* ordered Sn0.5Ge0.125Si0.375 in Amm2, #38, neutral interstitial F, 32-atom supercell: r²SCAN largest shift of a host atom 1.001 Å
* Au3Sb2, (0001) film, about 8 Å thick, with Pt for the outermost Au: PBEsol+SOC work function 4.8 eV
* TiCoAl4 (010) surface in Amm2, #38, 3.9 Å thick layer: EAM (force field) surface energy 1.2 J/m2
* Ti2TaAlIr4Co8 in Fmm2, #42: r²SCAN (remark: doubtful: it includes the strain energy of another functional's geometry) energy of formation -0.3 eV/atom
* Zr6VSb2 in P-62m: WC (remark: doubtful: it includes the strain energy of another functional's geometry) energy of formation -0.5 eV/atom
* NbVI6 in P-31m, #162, neutral interstitial Cu, 24-atom supercell, referenced to the pure elements: rVV10 (remark: doubtful) defect formation energy 1.0 eV
* ordered Zr0.5Ti0.5MoSi2 in Pmm2, #25, Ta at the Zr position, 1 out of 4: HSE06 density of states within about 0.4 eV of the Fermi level 0.394 states/eV per atom
* Rh2ZnSn4 in R-3m, #166, Ga at the Zn position, 1 out of 4: r²SCAN+SOC substitution energy -0.2 eV
* Ti2ZnAl in P4/mmm: LDA density of states within about 0.2 eV of the Fermi level 0.970 states/eV per atom, mean Fermi velocity 2.630 10⁵ m/s
* CoPd3Ni4 (100) surface in I4/mmm, #139, 3.7 Å thick layer: HISS calculated band gap 0.0 eV
* Ga2CrAlO6 in R3, #146: HSE06 net moment 0.3 μB/atom
* Rh2Co3 in I4/mmm, (101) surface, 10.3 Å film: SevenNet-0 (machine-learned potential) surface energy 2.2 J/m2
* K2NaInAs2 in C2/c, #15: HSEsol calculated widest gap near the Fermi level 1.277 eV, calculated gap between filled and empty levels 1.277 eV
* triclinic BiTaO4: r²SCAN lattice constant a 5.591 Å, lattice constant b 7.696 Å, lattice constant c 7.799 Å; vs experimental value: a = 7.663, b = 5.588, c = 7.787 Å (neutron powder diffraction refinement, on the paper's own axes)
* Cs4CrTe4 (110) surface in I-42m, #121, 15.9 Å thick layer: r²SCAN largest spin moment on one atom 2.772 μB
* HfNbZn2 in P4/mmm, neutral Hf vacancy, 32-atom cell, from the pure elements: mBEEF (remark: doubtful: it includes the strain energy of another functional's geometry) defect formation energy 2.7 eV